First-principles data

Compound & Symmetry & Case & experiment & Theory & Remark & Result \\
\hline
intermetallic CuAuSn & - & (001) film, about 13 Å thick & - & PBE & - & computed energy gap 0.00 eV \\
B2 RuAl & Pm3̄m & - & - & PBEsol & - & DOS within ~0.4 eV of E_F 0.730 states/eV per atom \\
cubic Laves phase ZrNi₂ & - & point defect Na_Zr, 1 in 8 & - & PET-OMAD-S (machine-learned potential) & - & substitution energy E_sub 1.46 eV \\
monoclinic SrCrO₄ & - & (001) slab, 6.9 Å film & - & PBE & doubtful & conduction band minimum below the vacuum level 4.93 eV \\
lithium tin nitride Li₂SnN₂ & P3̄m1 & (112̄0) slab, 8.1 Å film & - & PBEsol & - & surface energy σ 1.56 J/m2 \\
Y2Sc2InN5 & I4mm & - & - & MACE-MPA-0+D3(BJ) (machine-learned potential) & - & elastic constant C44 129.9 GPa \\
Mg₃AsSb & Pm & point defect S_As, 1 in 6 & - & PBEsol & - & length of lattice vector a 4.409 angstrom; lattice parameter b 4.594 angstrom; lattice constant c 6.445 angstrom; average bond length at the dopant site (6 nearest neighbors) 2.829 angstrom; relative change in volume per atom -0.470 % \\
potarite (PdHg) & P4/mmm & (110) surface, 10.6 Å film & - & LDA & - & DOS within ~0.2 eV of E_F 0.348 states/eV per atom \\
rock-salt LaS & Fm3̄m & (001) slab, 14.5 Å film & - & PBE & - & DOS within ~0.2 eV of E_F 0.452 states/eV per atom \\
NbWMo2S8 & P1 & - & - & PBE+rVV10L & - & DOS within ~0.4 eV of E_F 0.239 states/eV per atom \\
NaLi₃C₂O₆ & C2/m & - & - & HSE06@PBE & - & computed energy gap 6.18 eV \\
Bi2InSbS6 & Cm & sheet, 2 layers & - & PBE+D3(BJ) & doubtful & conduction band minimum below the vacuum level 5.22 eV \\
scandium gold tin germanide Sc₂Au₂SnGe & P4̄m2 & - & - & PBEsol & - & computed largest energy gap near the Fermi level 0.206 eV; computed HOMO-LUMO gap 0.206 eV \\
21R-SiC & R3m & B substituting for Si (site 3 of 7), 14.3% B & - & PBEsol & - & length of lattice vector a 3.064 angstrom; lattice constant c 52.40 angstrom; average bond length at the dopant site (4 nearest neighbors) 1.919 angstrom; relative change in volume per atom -2.960 % \\
CaSO₄ & F4̄3m & (110) slab, 6.0 Å film & - & PBE & - & ionization potential 7.40 eV \\
TlSe-type TlInTe₂ & I4/mcm & - & - & PW91 & doubtful: it includes the strain energy of another functional's geometry & enthalpy of formation -0.32 eV per atom \\
Au & Fm3̄m & (111) slab, 7.2 Å film & - & LDA & - & DOS within ~0.2 eV of E_F 0.331 states/eV per atom \\
lanthanum copper indium oxide LaCu₂InO₄ & C2/m & (010) slab, 9.1 Å film & - & HSE06 & - & ionization potential 4.80 eV \\
indium gallium selenide In₂GaSe₃ & P1 & sheet, 1 layer & - & LDA & - & computed E_g^dir 1.667 eV \\
Ti3MoSi4 & Pmmm & neutral Mo-on-Ti antisite (site 3 of 3), under -1.5% of biaxial strain in the (010) plane (on the ordered crystal's own axes), 32-atom cell & - & PBEsol & - & avg. 1NN radial relaxation around the defect (+ outward, − inward) -0.006 angstrom; maximum displacement of a host atom from its unrelaxed position 0.064 angstrom \\
Cd₂ZnS₂Se & Imm2 & (100) slab, 6.1 Å film & - & PBEsol & - & surface energy σ 0.45 J/m2 \\
α-SnO & P4/nmm & - & a = 3.796 Å (litharge type (B10)), density 6.45 g/cm³ (tP4) & PBE+D3(BJ) & - & length of lattice vector a 3.844 angstrom; lattice constant c 4.743 angstrom; ρ_calc 6.384 g/cm^3; mean nearest-neighbor separation 2.245 angstrom; average layer-to-layer distance 4.742 angstrom \\
wurtzite AlN & P6₃mc & point defect Hᵢ×, 48-atom cell, N-rich & - & r2SCAN & doubtful: it includes the strain energy of another functional's geometry & energy of formation 2.96 eV \\
mercury cadmium selenide HgCdSe₂ & - & (11-20) film, about 9 Å thick, with Te for the outermost Se & - & HSE03 & - & computed E_g^dir 1.719 eV \\
intermetallic NaBi₃ & P6₃/mmc & - & - & PBE+D3(BJ) & - & DOS within ~0.4 eV of E_F 0.441 states/eV per atom \\
YNi₂B₂C & I4/mmm & - & - & MACE-MPA-0 (machine-learned potential) & - & average volume per atom 10.8 Å^3/atom \\
TiO₂-II & - & (100) slab, 4.6 Å film & TiO2 (rutile, P42/mnm): electron affinity 3.9 eV (approximate) & LDA & - & conduction band minimum below the vacuum level 4.98 eV \\
tantalum niobium phosphide TaNbP₂ & Pmm2 & (110) slab, 3.5 Å film & - & PBEsol & - & DOS within ~0.2 eV of E_F 0.834 states/eV per atom \\
CuAu-ordered InAlAs₂ & - & point defect Va_In×, under -2.4% of biaxial strain in the (001) plane, 32-atom cell, from the pure elements & - & MACE-MPA-0 (machine-learned potential) & - & energy of formation 1.76 eV \\
cadmium mercury zinc telluride CdHgZnTe₃ & P3m1 & point defect Hg_Zn×, 24-atom cell, from the pure elements & - & PBEsol & - & energy of formation 0.42 eV \\
cadmium chloride CdCl₂ & R3̄m & sheet, 2 layers & bulk CdCl2 (R-3m): band gap 6.4 eV (single crystal, near-normal-incidence reflectance) & LDA (VWN) & - & computed energy gap 3.50 eV \\
HfTiO4 & P-421m & (100) surface, 4.7 Å film & - & PBE & - & computed E_g^dir 3.696 eV \\